Computed values

Task: estimate the r²SCANh result for VO [Pmmn].
Answer: theoretical band-gap energy 2.9 eV

Q: What does HSE give for Rb3BiV2O8 [P-3m1]?
A: The theoretical band-gap energy is 4.6 eV.

Q: What does HSE give for Sr3Mn2Sb2Te2 [#166]?
A: The theoretical band-gap energy is 1.1 eV.

Q: What does r²SCAN+rVV10 give for RbCuBr3 [I4/mcm]?
A: The theoretical band-gap energy is 0.0 eV.

Task: estimate the DD-r²SCANH with spin-orbit coupling result for PbCuO2Br [#63].
Answer: theoretical band-gap energy 1.6 eV

Task: estimate the r²SCAN result for SrHgBi [#186].
Answer: theoretical band-gap energy 0.0 eV

Q: What does GW (G0W0 from r²SCAN) give for tetragonal SrZrO3 [I4/mcm]?
A: The theoretical band-gap energy is 5.8 eV.

Q: What does HSE give for Cs2Zn3S4 [#68]?
A: The theoretical band-gap energy is 3.9 eV.

Q: What does HSE give for CsTaF6 [R-3]?
A: The theoretical band-gap energy is 8.7 eV.

Task: estimate the DD-RSH-CAM with spin-orbit coupling result for In2TeSe2 [#169].
Answer: theoretical band-gap energy 2.0 eV

Task: estimate the GGA-PBE result for CsK2As [#123].
Answer: theoretical band-gap energy 0.0 eV

Task: estimate the HSE result for NaScBe4P4 [#164].
Answer: theoretical band-gap energy 0.1 eV

Task: estimate the HSEsol result for K2SrMgSb2 [#26].
Answer: theoretical band-gap energy 1.3 eV

Q: What does HSE give for TlF [#225]?
A: The theoretical band-gap energy is 3.0 eV.

Q: What does GGA-PBEsol give for RhCu2 [#164]?
A: The theoretical band-gap energy is 0.0 eV.

Q: What does HSE give for BaAg2S2 [#164]?
A: The theoretical band-gap energy is 2.0 eV.

Task: estimate the HSEsol result for K2LiLuP2 [#72].
Answer: theoretical band-gap energy 2.1 eV

Q: What does HSE give for C2H2N3Cl [Cmc21]?
A: The theoretical band-gap energy is 5.3 eV.

Task: estimate the r²SCAN+U result for CsBa2Cr2F9 [C2].
Answer: theoretical band-gap energy 1.9 eV

Q: What does r²SCAN+rVV10 give for LiMo2S4F [R3m]?
A: The theoretical band-gap energy is 1.1 eV.

Task: estimate the HSE result for Lu2H2TeSe [#156].
Answer: theoretical band-gap energy 2.2 eV

Q: What does HSE give for InSBr [#59]?
A: The theoretical band-gap energy is 2.7 eV.

Task: estimate the HSEsol result for Cs2AgAuBr6 [#139].
Answer: theoretical band-gap energy 1.3 eV

Task: estimate the r²SCANh result for double perovskite La2MgTiO6.
Answer: theoretical band-gap energy 4.6 eV

Q: What does r²SCAN give for Na2ZnSiO4 [I-42m]?
A: The theoretical band-gap energy is 3.1 eV.

In experiments on LaBiOS2 (P4/nmm), the optical gap is 1.0 eV (from a Tauc plot that assumes a direct transition, at an unstated temperature, by diffuse reflectance, on a powder).
Task: estimate the HSE06 with spin-orbit coupling result for LaBiOS2 [P4/nmm].
Answer: theoretical band-gap energy 0.7 eV

Task: estimate the r²SCAN+U result for Mn3TiO6 [#146].
Answer: theoretical band-gap energy 1.1 eV

Task: estimate the r²SCAN+rVV10 result for Ac2ThSnS3 [#9].
Answer: theoretical band-gap energy 0.3 eV

Q: What does r²SCAN give for Rb2K2Lu4Nb2O13 [#15]?
A: The theoretical band-gap energy is 4.2 eV.

When CaSnO3 (Pnma) is measured, the band gap is 4.4 eV (orthorhombic perovskite).
Task: estimate the r²SCANh result for orthorhombic CaSnO3.
Answer: theoretical band-gap energy 4.2 eV

Q: What does GW (G0W0 from HSE06) give for Cs3SbS2F4 [P1] (start: HSE06)?
A: The theoretical band-gap energy is 4.2 eV.

Measurements on NaTaO3 (perovskite, Pnma) find a band gap of 3.96 eV.
Q: What does HSE give for NaTaO3 [#63]?
A: The theoretical band-gap energy is 4.7 eV.